Simulation summary

Calculations on InCdRbI4Br2 [C2] with MACE-MPA-0+D3(BJ) (machine-learned potential) yield a compression modulus of 14 GPa.
Calculations on La5InSe4 [I4/m] with PET-OMat-S (machine-learned potential) yield a compression modulus of 56 GPa.
Calculations on Bi2Sb2As3P [Cm] with MACE-MPA-0 (machine-learned potential) yield a compression modulus of 37 GPa.
Calculations on Fe2La2P2N [C2/m] with PBEsol yield a compression modulus of 132 GPa.
Calculations on PdMg3Ca2 [R-3m] with PET-OMat-S (machine-learned potential) yield a compression modulus of 41 GPa.
With PBEsol, we obtain for BiCu4Mg [F-43m] a compression modulus of 106 GPa.
With PBEsol, we obtain for ZrMgSb [P4/nmm] a compression modulus of 75 GPa.
With PET-OMat-S+D3(BJ) (machine-learned potential), we obtain for ZnPbSeTe [P3m1] a compression modulus of 27 GPa.
With SevenNet-l3i5 (machine-learned potential), we obtain for Ga2Zn3MgY6 [Cm] a compression modulus of 60 GPa.
Calculations on AsS [C2/m] with r2SCAN+D3(BJ) (remark: doubtful: it relaxed to a cell whose proportions differ from the given one's by over 8%) yield a compression modulus of 22 GPa. When AsS (P21/c) is measured, the bulk modulus is 8.1 GPa (energy-dispersive X-ray diffraction).
Calculations on MgHfPt2Sb2 [I-42d] with PET-OMAD-S (machine-learned potential) yield a compression modulus of 108 GPa.
With PBEsol, we obtain for Ti2WO6 [P-31m] a compression modulus of 251 GPa.
With PBEsol, we obtain for Rb5CuBi2 [R-3m] a compression modulus of 14 GPa.
Calculations on ZrHfSe10 [Amm2] with SevenNet-l3i5+D3(BJ) (machine-learned potential) yield a compression modulus of 27 GPa.
With HSE06, we obtain for NiBe6O8 [Fm-3m] a compression modulus of 230 GPa.
With PET-OMAD-S (machine-learned potential), we obtain for Hg2CdTe3 [Cmc2_1] a compression modulus of 39 GPa.